Ba2LuWO6 [C2/m] was studied in MS-B86bl, where its mean atomic volume equals 14.7 Å³ per atom.
Within DFT-LDA, TiAu2 [I4/mmm] is found to have a mean atomic volume of 16.1 Å³ per atom. In experiments on it, the volume is 16.74 Å³/atom (diffraction).
CdSnS3 [R-3] was studied in HSE06+D3(BJ), where its mean atomic volume equals 21.3 Å³ per atom.
Ta4Au [I4/m, No. 87] (+1% biaxial strain in the (110) plane) was studied in r2SCAN meta-GGA, where its mean atomic volume equals 18.0 Å³ per atom.